DFT results

Task: estimate the PBEsol result for AlBi2ClS4 in C2/m, #12.
Answer: bulk modulus 26 GPa

Task: estimate the HSE06 result for NaMg5 in P6/mmm.
Answer: bulk modulus 26 GPa

Q: What does PET-OMAD-S (machine-learned potential) give for B2PSb in R3m, #160?
A: The bulk modulus is 128 GPa.

Q: What does MACE-MPA-0 (machine-learned potential) give for AlCu3Pt4 in I4/mmm, #139?
A: The bulk modulus is 186 GPa.

Q: What does r2SCAN give for Cd8Ge in I4/mmm, #139?
A: The bulk modulus is 58 GPa.

Q: What does PBEsol give for YRu2Cd3 in P6/mmm?
A: The bulk modulus is 120 GPa.

Task: estimate the r2SCAN result for Bi2HfO6Pb in R3, #146 (on the lattice of CaBi2HfO6).
Answer: bulk modulus 104 GPa

Task: estimate the PBEsol result for Na5CoSeO2 in P4/mmm.
Answer: bulk modulus 37 GPa

Q: What does PET-OMat-S (machine-learned potential) give for AlFe2Se2 in I4/mmm, #139?
A: The bulk modulus is 44 GPa.

Q: What does PET-OMAD-S (machine-learned potential) give for simple cubic Si?
A: The bulk modulus is 99 GPa.
Experiment gives Si (phase not stated) a bulk modulus of 99.2 GPa (single crystal, 77.2 K, from single-crystal elastic constants).

Q: What does EAM (force field) give for Ag2AlCu5 in C2/m, #12?
A: The bulk modulus is 113 GPa.

Task: estimate the HSE06 result for TiNb15 in Pm-3m.
Answer: bulk modulus 176 GPa

Task: estimate the PET-OMat-S (machine-learned potential) result for Pb2SrTe3 in P-3m1, #164 (on the lattice of SrSn2Te3).
Answer: bulk modulus 42 GPa

Task: estimate the PET-OMAD-S (machine-learned potential) result for ordered Mg0.25Hg0.75S in R3m, #160.
Answer: bulk modulus 58 GPa

Q: What does PET-OMat-S (machine-learned potential) give for IrRh5TaW in Amm2, #38?
A: The bulk modulus is 274 GPa.

Q: What does MACE-MPA-0 (machine-learned potential) give for La2SSb in Imma, #74?
A: The bulk modulus is 61 GPa.

Task: estimate the PET-MAD-S 1.6+D3(BJ) (machine-learned potential) result for CdCs4MgSi2 in C2/m, #12.
Answer: bulk modulus 15 GPa

Q: What does MACE-MPA-0 (machine-learned potential) give for Dy3Li3Si2Ge in P-62m?
A: The bulk modulus is 57 GPa.

Task: estimate the PBEsol result for Mg3Te4Y in Cmmm, #65.
Answer: bulk modulus 49 GPa

Task: estimate the PBEsol result for Ba3CaO4 in Cmmm.
Answer: bulk modulus 83 GPa

Q: What does PBEsol give for FeSn5 in I4/mcm, #140?
A: The bulk modulus is 64 GPa.

Q: What does MACE-MPA-0 (machine-learned potential) give for FePb2SeTe2 in C2/m, #12?
A: The bulk modulus is 41 GPa.

Q: What does PBEsol give for LaMg3Sc2 in P4/mmm, #123?
A: The bulk modulus is 45 GPa.

Q: What does rVV10 give for C6H4F4Br2Bi2 in P-1, #2?
A: The bulk modulus is 11 GPa.

Task: estimate the LDA result for GeHfIrMn in F-43m, #216 (on the lattice of TiMnIrGe).
Answer: bulk modulus 363 GPa

Q: What does PET-OMAD-S (machine-learned potential) give for Al3Nb4 in P6/mmm, #191?
A: The bulk modulus is 149 GPa.

Task: estimate the PBEsol result for B2Re in P63/mmc, #194.
Answer: bulk modulus 344 GPa
Experiment gives B2Re (hexagonal B2Re, P63/mmc) a bulk modulus of 360 GPa (synchrotron powder XRD in diamond anvil cell).

Q: What does r2SCAN give for InSnO3 in P-31m?
A: The bulk modulus is 92 GPa.

Task: estimate the r2SCAN result for Pd6Ta7 in R-3m, #166 (on the lattice of Ta7Ni6).
Answer: bulk modulus 418 GPa

Q: What does SevenNet-l3i5 (machine-learned potential) give for Au4Mg3 in Immm, #71?
A: The bulk modulus is 88 GPa.

Q: What does PBEsol give for LiCd2GaTe4 in I-42m (on the lattice of LiCd2InTe4)?
A: The bulk modulus is 28 GPa.

Q: What does HISS give for BaPbO2 in P4/mmm (on the lattice of BaCaO2)?
A: The bulk modulus is 126 GPa.